Calculated properties

crystal & space group & system & experimental value & method & volume [Å³/atom] \\
\hline
Y$_{2}$TaN$_{3}$O & No. 71 & under an applied pressure of 5 GPa & - & CHGNet 0.3.0 (machine-learned potential) & 13.3 \\
RuIn3 & P42/mnm & -0.75% biaxial strain in the (110) plane & - & r2SCAN & 22.3 \\
CoPtPdSi$_{3}$ & No. 99 & under an applied pressure of 20 GPa & - & r2SCAN & 11.9 \\
Ga2B6N5P3 & P3m1 & - & - & MACE-MPA-0 (machine-learned potential) & 9.5 \\
InAl$_{5}$SbAs$_{5}$ & No. 156 & - & - & r2SCAN & 24.8 \\
ordered La$_{3}$InSn$_{0.5}$Ge$_{0.5}$ & No. 22 & - & - & HSE12 & 31.4 \\
NbSnS$_{4}$ & No. 10 & - & - & rVV10 & 22.5 \\
PbZn$_{3}$Te$_{4}$ & No. 121 & - & - & r2SCAN & 32.5 \\
GaS (gallium(II) sulfide) & No. 166 & - & GaS (P63/mmc): volume = 21.57 Å³/atom (diffraction) & r2SCAN+D3(BJ) & 21.5 \\
cubic potassium tantalate & - & - & volume = 12.69 Å³/atom (298 K, diffraction) & B3LYP & 13.0 \\
CsUAuTe3 & Cmcm & - & - & r2SCAN & 36.5 \\
Nb$_{4}$Cu$_{3}$ & No. 139 & - & - & PET-OMAD-S (machine-learned potential) & 15.0 \\
Pd$_{4}$S (tetrapalladium sulfide) & No. 114 & - & - & r2SCAN & 15.0 \\
Cd$_{4}$Sb$_{2}$Se & No. 139 & - & - & r2SCAN & 29.6 \\
orthorhombic CaVO$_{3}$ & No. 62 & under an applied pressure of 4 GPa & - & MACE-MPA-0 (machine-learned potential) & 11.1 \\
MgLa$_{2}$CoO$_{6}$ & No. 148 & under uniaxial strain of +1.6% in the [0001] direction & - & r2SCAN & 11.5 \\
Ti$_{2}$CrZn & No. 123 & - & - & MS-PBEl & 14.7 \\
TiPtSi & P63mc & - & - & r2SCAN+rVV10 & 15.3 \\
NiGe$_{2}$ (nickel digermanide) & No. 64 & +1% isotropic strain within the (010) plane & - & MACE-MPA-0 (machine-learned potential) & 15.6 \\
Mg$_{2}$In$_{4}$AlZnSn$_{4}$ & No. 23 & -1% isotropic strain within the (010) plane & - & HSE06 & 24.7 \\
stannite Cu$_{2}$HgSiTe$_{4}$ & No. 121 & under uniaxial strain of +1% in the [100] direction & - & HSE06 & 28.3 \\
Y$_{2}$TiAg$_{6}$ & No. 191 & - & - & MACE-MPA-0 (machine-learned potential) & 21.0 \\
Pt$_{2}$Pd$_{3}$Si$_{4}$ & No. 156 & under an applied pressure of 10 GPa & - & PBEsol+SOC & 14.9 \\
AuPd$_{2}$CuSn$_{2}$ & No. 156 & under uniaxial strain of +0.5% in the [1$\bar{1}$00] direction & - & r2SCAN & 17.0 \\